DFT results

## CaSn3Te4 (Pm-3m)
DFT (LDA) results
V/N: 30.4 Å³/atom

## vacancy-ordered double perovskite Cs2TiBr6
DFT-PBEsol results
V/N: 33.3 Å³/atom

## In7P2As2Sb3 (R3m), -2.4% uniaxial strain along [0001]
DFT-r2SCAN results
V/N: 30.1 Å³/atom

## Al2 Ba1 O4 (C2), uniaxial strain ∥ [001]: -1.2%
PET-OMat-S (machine-learned potential) results
V/N: 15.3 Å³/atom
observed: unstrained Al2 Ba1 O4 (P6322): volume 14.88 Å³/atom (diffraction)